DFT results

Q: What does MS-PBEl give for Zr$_{3}$Au [P4/mmm] (on the lattice of Nb3Au)?
A: The theoretical E$_{gap}$ is 0.0 eV.
In the lab, unstrained Zr3Au (Pm-3n) shows a band gap of 0 eV (a metal, no gap).

Task: estimate the DFT (PBEsol) result for Mn$_{2}$BiS [R$\bar{3}$m].
Answer: v$_{L}$ (polycrystal) 3.716 km s⁻¹, transverse elastic wave velocity in the polycrystal 2.098 km s⁻¹ and Debye temperature from elastic constants 268.3 K

Task: estimate the r2SCAN meta-GGA result for Mg5CdO6 [P-3m1].
Answer: ΔH$_{f}$ -2.7 eV/atom

Task: estimate the HSE06 hybrid DFT result for LaReSi2 [Cmcm].
Answer: average volume per atom 19 Å³/atom

Task: estimate the GAM result for Ba$_{2}$ZnO$_{2}$ClBr [I4mm].
Answer: ΔH$_{f}$ -2.0 eV/atom

Task: estimate the r2SCAN meta-GGA result for BaYS$_{2}$F [P4/mmm].
Answer: electron band mass 0.39 m0

Q: What does DFT (PBEsol) give for Na$_{2}$SnCl$_{5}$F [Cm]?
A: The maximum zone-centre vibrational frequency of the computational cell is 435.3 1/cm.

Task: estimate the DFT (PBEsol) result for Ni$_{3}$Zn$_{3}$Ga [R$\bar{3}$m] (remark: without LO-TO splitting).
Answer: highest Γ-point phonon frequency 292 1/cm

Task: estimate the rVV10 result for Pt2Se3Te [P3m1] (-1% uniaxial strain along [1-100]) (remark: without LO-TO splitting).
Answer: highest Γ-point phonon frequency 202 1/cm

Task: estimate the WC result for Mg3Hf2TiZr3Pd3 [Cmm2].
Answer: DOS near E$_{F}$ (about ±0.4 eV) 0.643 states/eV per atom

Q: What does DFT (PBEsol) give for Hf3Ru3BP2 [P-62m]?
A: The K$_{0}$ is 240 GPa.

Q: What does SevenNet-l3i5 (machine-learned potential) give for WCo$_{4}$Al$_{3}$ [I4/mmm]?
A: The G$_{Hill}$ is 37.22 GPa, the E$_{Hill}$ is 105.2 GPa, the C$_{11}$ is 295.4 GPa, the C$_{12}$ is 123.2 GPa, the C$_{13}$ is 196.0 GPa and the C$_{33}$ is 201.2 GPa.

Task: estimate the MACE-MPA-0 (machine-learned potential) result for Ni2AgAl3 [Cmmm].
Answer: average volume per atom 13 Å³/atom

Q: What does r2SCAN meta-GGA give for Al4Se3S2 [C2/m]?
A: The average volume per atom is 20 Å³/atom.

Q: What does PET-OMat-S (machine-learned potential) give for IrSbP [P2$_{1}$/c]?
A: The average volume per atom is 19 Å³/atom.

Task: estimate the BLYP result for NiCu3In2 [P-3m1] (+1.2% biaxial strain in the (10-10) plane).
Answer: average volume per atom 16 Å³/atom

Q: What does PBEsol+DMFT give for Ta4CoSi [I422]?
A: The largest paramagnetic-state d-shell local moment at long times is 0.141 μB, the largest instantaneous d-shell moment m$_{inst}$ is 1.468 μB and the mass enhancement factor is 1.067.

Task: estimate the r2SCAN+D3(BJ) result for orthorhombic copper germanium selenide (+0.5% biaxial strain in the (001) plane).
Answer: DOS near E$_{F}$ (about ±0.2 eV) 0.131 states/eV per atom

Task: estimate the r2SCAN meta-GGA result for TiIrSi [P$\bar{6}$2m].
Answer: DOS near E$_{F}$ (about ±0.2 eV) 0.572 states/eV per atom

Task: estimate the DFT (PBEsol) result for BeZnSe$_{2}$ [P$\bar{4}$m2].
Answer: static ε$_{r}$ 9

Q: What does DFT (PBEsol) give for K$_{2}$BaW$_{2}$O$_{8}$ [R$\bar{3}$m]?
A: The electron band mass is 0.50 m0.

Q: What does DFT (PBEsol) give for NbCuNi6 [Cmmm] (-3% biaxial strain in the (001) plane)?
A: The average volume per atom is 11 Å³/atom.

Q: What does HSE06 hybrid DFT give for ordered AlP$_{0.625}$Sb$_{0.375}$ [Pm] (+0.75% biaxial strain in the (010) plane)?
A: The average volume per atom is 24 Å³/atom.

Q: What does RPA@PBEsol give for NiIr$_{2}$ [P$\bar{3}$m1] (remark: doubtful: it includes the strain energy of another functional's geometry)?
A: The ΔH$_{f}$ is 0.0 eV/atom.

Task: estimate the rev-vdW-DF2 result for wurtzite beryllium monosulfide [P6$_{3}$mc].
Answer: average volume per atom 14 Å³/atom

Q: What does AM05 give for HfCuGe [P6$_{3}$/mmc]?
A: The DOS near E$_{F}$ (about ±0.2 eV) is 0.363 states/eV per atom.

Task: estimate the r2SCAN meta-GGA result for ZrScPd$_{4}$Zn$_{6}$ [I4mm].
Answer: ρ 8.522 g cm⁻³, mean NN distance 2.688 angstrom, lattice parameter along the a axis 4.600 angstrom, c-axis lattice parameter 17.57 angstrom, avg. distance from Sc to its 14 NNs 2.987 angstrom and avg. distance from Zr to its 14 NNs 2.988 angstrom

Task: estimate the r2SCAN meta-GGA result for Sn$_{2}$Sb$_{2}$Te$_{2}$Se$_{3}$ [Cm].
Answer: avg. distance from Se to its 4 NNs 2.959 angstrom and avg. distance from Te to its 4 NNs 3.060 angstrom

Task: estimate the LDA+U result for ordered Mg$_{0.8}$Zn$_{0.2}$S$_{0.6}$Se$_{0.4}$ [R3m] (+1% biaxial strain in the (0001) plane).
Answer: average volume per atom 23 Å³/atom

Task: estimate the HSE06 hybrid DFT result for SrHfPt2 [P4/mmm].
Answer: lowest zone-center optical phonon frequency (negative if imaginary) 69.35 1/cm

Q: What does rev-vdW-DF2 give for Ru2CuAl3 [Cmmm] (remark: without LO-TO splitting)?
A: The highest Γ-point phonon frequency is 378 1/cm.

Q: What does DFT (PBEsol) give for TaOsP [P-62m]?
A: The K$_{0}$ is 296 GPa.